formula; space group; case; observed; theory; computed electronic band gap [eV]
Al2SrTe2Se2; Pnc2; -; -; TASK; 3.58
Pt3Se4Te2; P3m1; +1.6% uniaxial strain along [11-20]; -; HSEsol; 0.00
CaIn2SnO6; R3; at 9 GPa; -; HSE06; 3.74
Mg4SiGeO8; F-43m; -; -; RS-DDH; 7.43
SnCu10Ge; C2/m; under 1.5 GPa pressure; -; BLYP; 0.00
ZrIrPtNi; Pmmm; -; -; r2SCAN+rVV10; 0.00
cubic perovskite cesium cadmium chloride; -; -; CsCdCl3 (P63/mmc): optical gap 4.75 eV (optical absorption); HSE06; 3.10
PtMo3Hf2; R-3m; -; -; HSE06; 0.00
CaIn2O4 (calcium indate); Cmcm; -; CaIn2O4 (Pnma): band gap 3.2 eV (powder, approximate, RuO2-loaded photocatalyst); HSE06; 3.21
GaV; Cmmm; -; GaV (phase not stated): band gap 0 eV (a metal, no gap); r²SCAN; 0.00
Si5C3; I-42m; +3% [001] uniaxial strain, lateral dimensions fixed; -; HSE06; 1.01
SnGeSiO6; P312; biaxially strained by -3% in the (0001) plane; -; HSE06; 4.82
SnOs2Ti; Fm-3m; lattice parameters set to TiOs2Ge values; -; HLE17; 0.00
Al4NAs2Sb; I-4; lattice parameters set to Ga4NAs2Sb values; -; r²SCAN; 0.42
AlGa2; C2/m; -; -; LDA (VWN); 0.00
ZnCuCl3; Cmc2_1; -; -; RS-DDH; 4.10